First-principles data

M-type LuTaO4 (C2/c, monoclinic) by r2SCAN -> volume 12 Å3/atom; vs experimental value: LuTaO4 (P2/c): volume = 11.92 Å³/atom (diffraction)
U4Ru7Si6 (Im-3m) by PBE -> volume 16 Å3/atom
LaZn2 (Imma, orthorhombic) by PBE -> volume 23 Å3/atom; vs experimental value: volume = 23.00 Å³/atom (diffraction)
LiMn2AgAs2 (P4222, tetragonal) by r2SCAN -> volume 19 Å3/atom